eulytite (bismuth orthosilicate)
functional: r2SCAN
unit-cell parameter a: 10.311 Å
lab value: a = 10.294 Å (eulytite)

LuAg2 (space group I4/mmm)
functional: LDA
mean atomic volume: 18.7 Å³/atom

rock-salt potassium bromide
functional: BLYP
G_iso: 7.15 GPa
tensile modulus (isotropic): 17.9 GPa
Poisson coefficient ν in the isotropic approximation: 0.252
elastic constant C11: 26.1 GPa
elastic constant C12: 5.0 GPa
elastic constant C13: 5.0 GPa
lab value: shear modulus = 8 GPa (polycrystal, 97% dense), Young's modulus = 26.9 GPa (cubic, single crystal), Poisson's ratio = 0.283 (298.15 K), C11 = 35 GPa (NaCl type, single crystal), C12 = 5.8 GPa (adiabatic)

SeO2 (space group P42/mbc)
functional: PBE0
computed energy band gap: 5.94 eV

2H-tungsten(IV) selenide (space group P63/mmc), on the r2SCAN+rVV10 structure
functional: PBE0
computed smallest direct band-gap energy E_g,dir: 2.54 eV
lab value: smallest direct gap = 1.69 eV (as the energy of the A exciton, extrapolated to 0 K, by reflectance contrast spectroscopy, on a flake 20 nm thick)

K2O2 (space group Cmce)
functional: BEEF-vdW
mean atomic volume: 20.3 Å³/atom
lab value: volume = 19.10 Å³/atom (diffraction)

perovskite BaZrS3 (space group Pnma)
functional: revTPSS
mean atomic volume: 25.0 Å³/atom

hcp yttrium (space group P63/mmc)
functional: HSEsol
elastic constant C33: 85.3 GPa
elastic constant C44: 30.6 GPa
elastic constant C66: 28.5 GPa
lab value: C33 = 76.9 GPa (295 K, measured values compiled by Hearmon), C44 = 24.31 GPa, C66 = 24.7 GPa (hexagonal, single crystal, 298 K)

FeOCl (space group Pmmn)
functional: PBEsol
G_iso: 14.9 GPa
tensile modulus (isotropic): 37.1 GPa
Poisson coefficient ν in the isotropic approximation: 0.244
elastic constant C11: 120 GPa
elastic constant C12: 47.3 GPa
elastic constant C13: 3.5 GPa

C15 ZrFe2 (space group Fd-3m)
functional: MS2
E_form: -0.22 eV atom⁻¹
lab value: formation enthalpy = -75 kJ/mol

KInSe2 (space group C2/c)
functional: BEEF-vdW
E_form: -0.94 eV atom⁻¹

polydymite (trinickel tetrasulfide)
functional: vdW-DF2
E_form: -0.41 eV atom⁻¹
lab value: formation enthalpy = -301.2 kJ/mol (298 K)

B1 manganous oxide
functional: r2SCAN
unit-cell parameter a: 4.414 Å
lab value: a = 4.43 Å (NaCl type, 298 K, neutron diffraction)

scheelite-type PbWO4 (space group I41/a)
functional: r2SCAN
unit-cell parameter a: 5.486 Å
unit-cell parameter c: 12.036 Å
lab value: a = 5.451, c = 12.034 Å (scheelite type)

HgCdSBr (space group Cmmm)
functional: HSE06
E_form: -0.32 eV atom⁻¹

CeIn3 (space group Pm-3m)
functional: B3LYP
mean atomic volume: 28.0 Å³/atom
lab value: volume = 25.80 Å³/atom (diffraction)

Tb4GaSbS9 (space group Aea2)
functional: revPBE
mean atomic volume: 23.1 Å³/atom
lab value: volume = 21.94 Å³/atom (293 K, diffraction)

kyawthuite (bismuth antimonate)
functional: PBE+D3
unit-cell parameter a: 12.059 Å
b lattice parameter: 4.958 Å
unit-cell parameter c: 5.519 Å
β: 105.88 °
lab value: b = 4.878 Å (single crystal, single-crystal XRD, on the paper's own axes)

KAg2PS4 (space group I-42m)
functional: vdW-DF2
E_form: -0.56 eV atom⁻¹

HgCr2S4 (space group Fd-3m)
functional: r2SCAN, harmonic
remark: without LO-TO splitting
maximum zone-center phonon frequency (no LO-TO splitting): 382 cm-1

Nb3Ir (space group Pm-3n)
functional: rVV10
E_form: -0.42 eV atom⁻¹

columbite-type nickel(II) niobate
functional: PBE
net magnetic moment μ: 0.22 μB per atom

La4InSbS9 (space group P41212)
functional: BLYP
mean atomic volume: 27.7 Å³/atom
lab value: volume = 24.90 Å³/atom (293 K, diffraction)

LaRu4Sb12 (space group Im-3)
functional: B3LYP
elastic constant C33: 189 GPa
elastic constant C44: 40.5 GPa
elastic constant C66: 40.5 GPa